Simulation summary

cubic NbN
functional: HSE06
stiffness matrix element C33: 769 GPa
stiffness matrix element C44: 89.1 GPa
stiffness matrix element C66: 89.1 GPa
experiment: C44 117 GPa (295 K, neutron scattering)

A15 V3Sn
functional: vdW-DF-cx
mean atomic volume: 14.8 Å3/atom
experiment: volume 15.39 Å³/atom (diffraction)